{"compound": "Ba₂O₆SnZr", "space_group": "No. 123", "method": "PBEsol", "computed energy band gap [eV]": 3.33, "experiment": "BaZr0.5Sn0.5O3 (alloy, Pm-3m): band gap 4.2 eV (UV-vis diffuse reflectance at room temperature)"}
{"compound": "rutile O₂V(001) slab", "space_group": "No. 136", "system": "7.0 Å slab", "method": "LDA", "computed energy band gap [eV]": 0.00, "experiment": "bulk O2V (phase not stated): band gap 0.6 eV (insulating phase)"}
{"compound": "HfO₂", "space_group": "No. 164", "method": "HSE06@PBE", "computed energy band gap [eV]": 6.30, "experiment": "HfO2 (phase not stated): band gap 5.8 eV (approximate)"}
{"compound": "ordered GaAs₀.₂₅P₀.₇₅", "space_group": "No. 215", "method": "HSE06@PBE", "computed energy band gap [eV]": 1.91, "experiment": "GaAs0.25P0.75 (alloy, F-43m): band gap 2.12 eV (300 K, indirect, single-crystal epitaxial film, optical measurement)"}
{"compound": "MoSSe", "space_group": "P-3m1", "system": "sheet, 3 layers", "method": "LDA (VWN)", "computed energy band gap [eV]": 0.62, "experiment": "MoSSe (Janus 1H monolayer, P3m1): optical gap 1.75 eV (monolayer, 77 K, photoluminescence)"}
{"compound": "zinc-blende HgTe(110) slab", "system": "14.1 Å slab", "method": "HSE06", "computed energy band gap [eV]": 0.77, "experiment": "bulk HgTe (F-43m): band gap 0 eV (a semimetal, at an unstated temperature)"}
{"compound": "ordered In₀.₅Ga₀.₅P(100) slab", "space_group": "No. 31", "system": "8.0 Å slab", "method": "PBEsol+D3(BJ)", "computed energy band gap [eV]": 1.30, "experiment": "In0.5Ga0.5P (phase not stated): band gap 1.83 eV (p-type layer in tandem cell)"}
{"compound": "NaLaZn2Cd2P4", "space_group": "Pm", "method": "SCAN", "computed energy band gap [eV]": 1.02}
{"compound": "hexagonal Li₃Sb(0001) slab", "system": "12.5 Å slab", "method": "RPBE+D3", "computed energy band gap [eV]": 0.74, "experiment": "Li3Sb (hexagonal, P63/mmc): band gap 1.0 eV (n-type photocathode)"}
{"compound": "rock-salt ScSe", "space_group": "Fm-3m", "system": "(001) surface, 8.1 Å film", "method": "PBEsol", "computed energy band gap [eV]": 0.00}
{"compound": "PtNiAl3", "space_group": "P3m1", "system": "(11-20) surface, 8.3 Å film", "method": "LDA", "computed energy band gap [eV]": 0.00}
{"compound": "Al₃GaLu₄O₁₂", "space_group": "No. 146", "method": "HSE06", "computed energy band gap [eV]": 5.58}
{"compound": "Na2LiN3O6", "space_group": "Imm2", "system": "(010) surface, 10.3 Å film", "method": "PBEsol", "computed energy band gap [eV]": 2.35}
{"compound": "AlGa₂InS₆", "space_group": "No. 146", "method": "PW91", "computed energy band gap [eV]": 0.94}
{"compound": "B2 CsH(110) slab", "system": "10.9 Å slab", "method": "HSEsol", "computed energy band gap [eV]": 2.71, "experiment": "CsH (Fm-3m): band gap 4.4 eV (at zero pressure)"}
{"compound": "orthorhombic Ag₂O₄S(010) slab", "space_group": "No. 70", "system": "5.7 Å slab", "method": "LDA", "computed energy band gap [eV]": 1.39, "experiment": "bulk Ag2O4S (orthorhombic, Fddd): band gap 3.86 eV (powder, 300 K, UV-vis-NIR diffuse reflectance)"}
{"compound": "ordered K₀.₅Rb₀.₅Au(110) slab", "space_group": "No. 225", "system": "8.7 Å slab", "method": "HSE06", "computed energy band gap [eV]": 0.95}
{"compound": "Nb₂SSe₇Ta₂", "space_group": "No. 8", "method": "PBE+D3(BJ)", "computed energy band gap [eV]": 0.00}
{"compound": "Ga₄In₄S₃Se₅", "space_group": "No. 6", "method": "HSE06@PBE", "computed energy band gap [eV]": 1.32}
{"compound": "K₂La₂O₁₂SnZr₃", "space_group": "No. 107", "method": "r2SCAN+D3(BJ)-ATM", "computed energy band gap [eV]": 3.74}
{"compound": "BiSb₃Se₂Te₄", "space_group": "No. 8", "system": "ultrathin sheet, layer count 1", "method": "PBE+D3(BJ)", "computed energy band gap [eV]": 0.70}
{"compound": "GeN₂OSi(010) slab", "space_group": "No. 8", "system": "7.5 Å slab", "method": "HSE03", "computed energy band gap [eV]": 2.54}
{"compound": "Bi₂OS₂", "space_group": "No. 129", "system": "ultrathin sheet, 2-layer slab", "method": "r2SCAN+rVV10", "computed energy band gap [eV]": 0.89, "experiment": "Bi2OS2 (P4/nmm): optical gap 0.99 eV (from a Tauc plot that assumes a direct transition, at an unstated temperature, by diffuse reflectance, on a powder)"}
{"compound": "MgS", "space_group": "No. 136", "method": "HSE06@PBE", "computed energy band gap [eV]": 4.56}
{"compound": "In2AlGaAs3Sb", "space_group": "Pmm2", "method": "PBEsol", "computed energy band gap [eV]": 0.16}
{"compound": "ordered Sc₀.₇₅In₀.₂₅N", "space_group": "No. 47", "method": "GW (G₀W₀@PBEsol)", "computed energy band gap [eV]": 1.63}
{"compound": "SSeW", "space_group": "No. 160", "method": "LDA", "computed energy band gap [eV]": 0.79, "experiment": "SSeW (R3m): optical gap 1.84 eV (film, 1 layer, photoluminescence band centre)"}
{"compound": "ordered GaAs₀.₈Sb₀.₂(010) slab", "space_group": "No. 8", "system": "8.1 Å slab", "method": "HSE06@PBE", "computed energy band gap [eV]": 1.50}
{"compound": "CdHgSe₃Zn", "space_group": "No. 156", "method": "PW91", "remark": "doubtful: so small a gap may close between the k-points", "computed energy band gap [eV]": 0.05}
{"compound": "alpha-Cl₃Ti", "system": "ultrathin sheet, layer count 1", "method": "PBE", "computed energy band gap [eV]": 0.00}
{"compound": "AlCu(112̄0) slab", "space_group": "No. 187", "system": "8.3 Å slab", "method": "PBEsol", "computed energy band gap [eV]": 0.00, "experiment": "bulk AlCu (C2/m): band gap 0 eV (metallic, no gap)"}
{"compound": "NNaO₂(110) slab", "space_group": "No. 44", "system": "6.1 Å slab", "method": "HSE06@PBE", "computed energy band gap [eV]": 4.71, "experiment": "bulk NNaO2 (Imm2): optical gap 3.14 eV (293 K)"}